Computed values

According to LDA, HgSbP (R3m, rhombohedral) (remark: doubtful: it includes the strain energy of another functional's geometry) has a heat of formation of 0.15 eV atom⁻¹.
At the r²SCAN+rVV10 level, C6H12N2PdS4 (P-1, triclinic) (remark: doubtful) shows an electron effective mass m* of 5.77 m_0.
According to LDA (VWN), yttrium bromide (YBr3) (R-3, rhombohedral) has an electron effective mass m* of 1.82 m_0.
At the r²SCAN level, Ca4AsS2Cl (I4/mmm, tetragonal) shows an elastic constant C13 of 19.92 GPa, an elastic constant C33 of 96.22 GPa, an elastic constant C44 of 29.21 GPa, a Hill-averaged Poisson ratio of 0.216, a polycrystalline longitudinal sound velocity of 5.899 km/s and an aggregate shear-wave velocity VS of 3.551 km/s.
According to r²SCAN, RuAsSe (P21/c, monoclinic) has a hole effective mass (harmonic mean over directions) of 0.908 m_0.
According to GGA-PBEsol, Ir2ZnGa intermetallic (Fm-3m, cubic) has a heat of formation of -0.34 eV atom⁻¹.
At the r²SCAN level, Sn6GeSi3 (R3m, rhombohedral) (-1.5% isotropic strain within the (0001) plane) shows a lattice constant a of 4.274 Å, a c-axis lattice parameter of 53.95 Å, a density of 5.074 g/cc, a mean nearest-neighbour distance of 2.597 Å, a shortest Si nearest-neighbour distance of 2.406 Å and a largest Si–ligand distance in the first coordination shell of 2.617 Å.
At the r²SCAN level, InAl2P2Sb (Cm) shows a computed Eg (direct) of 1.417 eV.
According to HISS, tantalum chromium aluminum carbide (Ta3CrAl2C2) (P3m1, trigonal) has a computed electronic band gap of 0.00 eV.
According to GGA-PBEsol, HfZrO2Se2 (Pmm2, orthorhombic) (external pressure of 8 GPa) has a largest Hf–ligand distance in the first coordination shell of 1.948 Å and a volumetric strain of -6.760 %.
According to r²SCAN+D3(BJ), Zr4SSe6Te (P3m1) has an atomic volume of 25.8 Å3/atom.
According to vdW-DF-cx, HfVNi4 (Pmmn) (on the lattice of VMoNi4) has a N(E) within ~0.4 eV of EF of 0.831 states/eV per atom.
At the LDA level, HfTi2PtSe8 (P2/m) shows a N(E) within ~0.4 eV of EF of 0.368 states/eV per atom.
According to PET-OMAD-S (machine-learned potential), Ba3Mg6Pt3Ag2Au (Fmm2, orthorhombic) (-1.5% isotropic strain within the (010) plane) has an energy difference ΔE with respect to the unstrained lattice of 2.915 meV per atom and a mean in-plane stress (negative in compression) of -1.292 GPa.
At the HSE level, HgMoF6 (Fm-3m) shows a computed Eg (direct) of 0.412 eV.
According to LDA+SOC, D03 Fe3Ge has a net magnetic moment μ of 1.22 μB per atom. Measurements on it find a saturation moment per atom of 1.323 μB (saturation magnetisation).
According to GGA-PBEsol, Cr4Zn2CAs (P-3m1, trigonal) has a density of 7.432 g/cc, a mean nearest-neighbour distance of 2.295 Å, a lattice constant a of 2.779 Å, a c-axis lattice parameter of 14.22 Å and a mean distance d_avg of the 6 nearest atoms from the As site of 2.455 Å.
At the r²SCAN level, TaAg intermetallic (P4/mmm, tetragonal) shows a N(E) within ~0.2 eV of EF of 0.807 states/eV per atom, a ⟨vF⟩ of 5.825 10⁵ m/s, a Hill shear modulus of 49.05 GPa, an isotropic Young's modulus in the Voigt–Reuss–Hill (VRH) scheme of 134.2 GPa, an elastic constant C11 of 263.8 GPa and an elastic constant C12 of 105.3 GPa.
At the HSE level, Pb3CaO4 (Cmmm) shows a computed Eg (direct) of 0.282 eV.
According to HSE06+D3(BJ), C18H12N6NiS4 (P-1, triclinic) (external pressure of 4 GPa) has a computed Eg (direct) of 2.008 eV.
At the HSE level, WIrCoCu (F-43m) shows a N(E) within ~0.2 eV of EF of 0.431 states/eV per atom, a spin polarization around the Fermi energy of 70.07 % and a maximum spin magnetic moment on a single atom of 1.704 Bohr magnetons.
According to HSE, C10H8Br2F2N2Pd (P-1, triclinic) (external pressure of 0.5 GPa) (remark: doubtful) has an electron effective mass m* of 1.70 m_0.
At the r²SCAN level, Y3Mn4Ge4 (Immm) shows a net magnetic moment μ of 1.40 μB per atom.
According to GW (G₀W₀@PBE), bcc Ag has a N(E) within ~0.2 eV of EF of 0.277 states/eV per atom and a ⟨vF⟩ of 14.08 10⁵ m/s.